{"formula": "CeIr2Si2", "sg": "I4/mmm", "xc": "DFT (PBE)", "V/N [Å3/atom]": 17.0, "observed": "volume = 17.00 Å³/atom (diffraction)"}
{"formula": "AgCu3O4", "sg": "R-3", "xc": "r2SCAN meta-GGA", "V/N [Å3/atom]": 10.6}
{"formula": "NiCoO(PO4)", "sg": "C2/c", "xc": "r2SCAN meta-GGA", "V/N [Å3/atom]": 10.1}
{"formula": "KMn2FeS4", "sg": "C2/m", "xc": "r2SCAN meta-GGA", "V/N [Å3/atom]": 23.0}
{"formula": "Gd2CuSb2", "sg": "P63/mmc", "xc": "r2SCAN meta-GGA", "V/N [Å3/atom]": 25.5}
{"formula": "SrCoS2", "sg": "Cmcm", "xc": "r²SCAN+rVV10", "V/N [Å3/atom]": 21.4}
{"formula": "Ni3Fe3O8", "sg": "R-3m", "xc": "r2SCAN meta-GGA", "V/N [Å3/atom]": 10.0}
{"formula": "Cs2NaVTe4", "sg": "C2", "xc": "r²SCAN+rVV10", "V/N [Å3/atom]": 41.8}
{"formula": "Tl2AgCuF6", "sg": "Fm-3m", "xc": "r2SCAN meta-GGA", "V/N [Å3/atom]": 15.2}
{"formula": "PICl6", "sg": "P1", "xc": "PBE+D3", "V/N [Å3/atom]": 32.6}
{"formula": "PdSeCl", "sg": "P-1", "xc": "r²SCAN+rVV10", "V/N [Å3/atom]": 22.0}
{"formula": "NaTl2ScBr6", "sg": "Fm-3m", "xc": "r²SCAN+rVV10", "V/N [Å3/atom]": 31.2}